Simulation summary

- Na2MgVF8 in I-4, tetragonal: PBE+U atomic volume 12.6 Å³ per atom
- Fe6Co2PtNi3 in Pm, monoclinic, +2.4% biaxial strain in the (001) plane: EAM (force field) atomic volume 11.3 Å³ per atom
- wolframite-type ScTaO4, -1.5% uniaxial strain along [001]: SevenNet-l3i5 (machine-learned potential) atomic volume 11.9 Å³ per atom
- half-Heusler LiZnN: CHGNet 0.3.0 (machine-learned potential) atomic volume 10.0 Å³ per atom [experiment: volume = 9.67 Å³/atom (diffraction)]
- GdCo8Zn3 in R3m, rhombohedral: PBE+U atomic volume 13.4 Å³ per atom
- BaPbCuO3 in Imm2, orthorhombic, at 2.5 GPa: PBE atomic volume 16.3 Å³ per atom
- Na2PdI6 in I4/mmm, tetragonal: r²SCAN atomic volume 37.2 Å³ per atom
- Mg4SnGeSi2N8 in P1, triclinic: PET-OMat-S (machine-learned potential) atomic volume 12.0 Å³ per atom
- CsBiF4 in R-3m, rhombohedral: r²SCAN atomic volume 19.8 Å³ per atom
- TaNbS5 in P2/m, monoclinic: PBEsol atomic volume 25.6 Å³ per atom
- Mg2InN in Cmcm, orthorhombic: PET-MAD-S 1.6 (machine-learned potential) atomic volume 16.9 Å³ per atom
- YInN2 in P4/nmm, tetragonal: PBE atomic volume 14.0 Å³ per atom
- SnSiC2 in P-4m2, tetragonal: PBE atomic volume 13.2 Å³ per atom
- CoNi3GeSi3 in Pm, monoclinic, +2.4% biaxial strain in the (001) plane: GFN1-xTB (tight binding) (remark: doubtful: it relaxed to a cell whose proportions differ from the given one's by over 8%) atomic volume 13.5 Å³ per atom
- SnSiO4 in C2, monoclinic, +1% uniaxial strain along [001]: PBEsol atomic volume 18.3 Å³ per atom
- NaCl-type LiBr, at 3 GPa: PET-MAD-S 1.6 (machine-learned potential) atomic volume 18.7 Å³ per atom [experiment: LiBr (Fm-3m) at ambient pressure: volume = 20.81 Å³/atom (diffraction)]
- MgS in R3m, rhombohedral: LDA atomic volume 22.4 Å³ per atom [experiment: MgS (Fm-3m): volume = 17.61 Å³/atom (diffraction)]
- MoSn2 in P6_222, hexagonal: PBE atomic volume 19.9 Å³ per atom
- BaSb2O6 in P-31m: RPBE atomic volume 17.2 Å³ per atom [experiment: volume = 15.59 Å³/atom (294 K, diffraction)]
- zinc-blende CdS in F-43m, cubic: PBEsol atomic volume 24.7 Å³ per atom [experiment: volume = 24.81 Å³/atom (diffraction)]
- B2NP in R3m, +2% biaxial strain in the (0001) plane: PET-MAD-S 1.6 (machine-learned potential) atomic volume 9.1 Å³ per atom
- SmFe6Ge6 in Cmcm, orthorhombic: PBE atomic volume 14.4 Å³ per atom
- cubic GaAs: revPBE atomic volume 24.5 Å³ per atom [experiment: volume = 22.59 Å³/atom (diffraction)]
- AlB3N4 in Pmm2, at 1 GPa: PBE+D3(BJ) atomic volume 10.0 Å³ per atom
- Ta2WN3 in P-6, hexagonal, -2.25% uniaxial strain along [0001]: PBE atomic volume 11.3 Å³ per atom
- La2ScAlO6 in P4/mmm, tetragonal, at 8 GPa: CHGNet 0.3.0 (machine-learned potential) atomic volume 11.8 Å³ per atom
- Sb2S3 in C2/m: PET-OMAD-S+D3(BJ) (machine-learned potential) atomic volume 21.8 Å³ per atom [experiment: Sb2S3 (Pnma): volume = 24.36 Å³/atom (diffraction)]
- InTlAlAs3 in Cm: PBE+D3(BJ) atomic volume 27.2 Å³ per atom
- BN in P-6m2: GFN1-xTB (tight binding) atomic volume 9.2 Å³ per atom [experiment: BN (F-43m): volume = 5.91 Å³/atom (diffraction)]
- Fe2Pt2Pd3 in I4/mmm, tetragonal: PBE atomic volume 14.6 Å³ per atom
- orthorhombic NbPO5 in Pnma, orthorhombic: PBEsol atomic volume 14.6 Å³ per atom [experiment: volume = 14.25 Å³/atom (diffraction)]
- NaAuHg in P-6m2, hexagonal: RPBE atomic volume 22.8 Å³ per atom